Simulation summary

With r2SCAN+SOC, we obtain for Pd₂NbTi [P4/mmm] a volume of 15.7 A^3/atom. With DFT (PBEsol), we obtain for GaScN₂ [P2/m] (-1.2% (100) biaxial strain) a volume of 10.2 A^3/atom. Calculations on Sn₂GeSi [Pmm2] with GFN1-xTB (tight binding) yield a volume of 27.6 A^3/atom. With Stillinger-Weber (force field), we obtain for CdZn3SSe3 [Cm] a volume of 23.2 A^3/atom. Calculations on CuPtCaSr [F4̄3m] with SG4 yield a volume of 22.7 A^3/atom. Calculations on InCo₂Mn [Fm3̄m] with DFT-LDA yield a volume of 12.3 A^3/atom. With PET-OMAD-S (machine-learned potential), we obtain for wurtzite GaAs [P63mc] (-0.5% biaxial strain in the (11-20) plane) a volume of 22.6 A^3/atom. Experiment gives unstrained GaAs (F-43m) a volume of 22.59 Å³/atom (diffraction). Calculations on Ga₂In₃P₃As₂ [Imm2] (+2% (001) biaxial strain) with DFT-LDA yield a volume of 24.4 A^3/atom. With r2SCAN-L, we obtain for Zr2NbPd [P4/mmm] a volume of 19.5 A^3/atom. Calculations on TlLi₂AsBr₆ [R3̄] with DFT-LDA yield a volume of 27.8 A^3/atom. Calculations on zinc indium selenide [P4̄2m] (+1% (001) biaxial strain) with HSE06 hybrid DFT yield a volume of 27.9 A^3/atom. When unstrained ZnIn2Se4 (I-4) is measured, the volume is 26.60 Å³/atom (diffraction). Calculations on cesium hexafluorotantalate [Fm3̄m] with PET-MAD-S 1.6 (machine-learned potential) yield a volume of 29.3 A^3/atom. With PET-OMat-S (machine-learned potential), we obtain for ZrSrSO₆ [P312] a volume of 13.5 A^3/atom. With r2SCAN meta-GGA, we obtain for Sc₂PAs [R3̄m] a volume of 19.7 A^3/atom. With rVV10, we obtain for HPbOI [C2/m] a volume of 22.3 A^3/atom. In experiments on HPbOI (Pnma), the volume is 21.56 Å³/atom (diffraction). Calculations on inverse perovskite AlSc₃C with DFT-LDA yield a volume of 17.3 A^3/atom. Calculations on L12 Au₃Pt with EAM (force field) yield a volume of 16.4 A^3/atom. Calculations on WV₃ [Cmcm] with DFT (PBEsol) yield a volume of 13.6 A^3/atom. Calculations on Al₂Ca₃Se₆ [R3] with PET-OMat-S (machine-learned potential) yield a volume of 29.5 A^3/atom. With PET-OMat-S (machine-learned potential), we obtain for BiHfMg [P4/nmm] a volume of 24.5 A^3/atom. With OFR2, we obtain for Mg₂SrS₃ [P3̄m1] a volume of 20.1 A^3/atom. With SCAN+rVV10, we obtain for SnInAgTe₄ [I4̄] a volume of 33.9 A^3/atom. With WC, we obtain for SnPdSe₂ [R3̄m] a volume of 21.6 A^3/atom. Calculations on AlMoTiN [P6̄m2] with DFT-LDA yield a volume of 12.7 A^3/atom. With Stillinger-Weber (force field), we obtain for ZnHg₂Cd₂Se₅ [R3m] a volume of 26.8 A^3/atom. Calculations on orthorhombic LaYO3 [Pnma] (+2.4% biaxial strain in the (001) plane) with DFT (PBEsol) yield a volume of 15.3 A^3/atom. Calculations on LiNaKAs [R3m] with PET-OMat-S (machine-learned potential) yield a volume of 28.8 A^3/atom. Calculations on C54 Al₂Ru (uniaxial strain ∥ [010]: -1.5%) with mBEEF yield a volume of 13.5 A^3/atom. With GFN1-xTB (tight binding), we obtain for Si₄GeSn₃ [Pmm2] (P = 1 GPa) a volume of 25.3 A^3/atom. Calculations on CrReB₂ [Amm2] with AM05 yield a volume of 9.0 A^3/atom. With HSE06+D3, we obtain for Al4TeSeS2Br4 [P1] a volume of 30.3 A^3/atom. With PBE0, we obtain for Zn₂HgCdSe₃Te [P1] a volume of 27.3 A^3/atom.